DFT results

## tantalum niobium carbide TaNb2C3 [Immm], +1% (001) biaxial strain
DFT (LDA) results
cell volume per atom: 11.0 Å³ per atom

## Ag [Fm-3m]
DFT (r2SCAN) results
cell volume per atom: 17.3 Å³ per atom
measured: volume 17.06 Å³/atom (diffraction)

## tin germanide SnGe [P63mc]
DFT (r2SCAN) results
cell volume per atom: 28.8 Å³ per atom

## yttrium titanium aluminum oxide Y2TiAlO6 [P4/mmm]
DFT (PBE) results
cell volume per atom: 11.0 Å³ per atom

## scandium tantalum oxide ScTaO4 [Cmc21], at 12 GPa
DFT (PBEsol) results
cell volume per atom: 11.4 Å³ per atom

## HfGeO4 [R-3m]
DFT (r2SCAN) results
cell volume per atom: 9.9 Å³ per atom
measured: HfGeO4 (I41/a): volume 10.34 Å³/atom (diffraction)

## GeSi3 [P3m1], at 2 GPa
DFT (PBE) results
cell volume per atom: 20.7 Å³ per atom

## ScZrPt4 intermetallic [F-43m]
DFT (PBE) results
cell volume per atom: 17.7 Å³ per atom

## TiNbN2 [P4/mmm]
rev-vdW-DF2 results
cell volume per atom: 10.3 Å³ per atom

## rutile HfO2
DFT (PBE) results
cell volume per atom: 12.9 Å³ per atom
measured: HfO2 (P21/c): volume 11.53 Å³/atom (diffraction)

## rock-salt PbSe [Fm-3m]
PET-MAD-S 1.6 (machine-learned potential) results
cell volume per atom: 29.6 Å³ per atom
measured: volume 28.71 Å³/atom (diffraction)

## GeSi2O6 [C222], at 3 GPa
PET-OMat-S (machine-learned potential) results
cell volume per atom: 14.5 Å³ per atom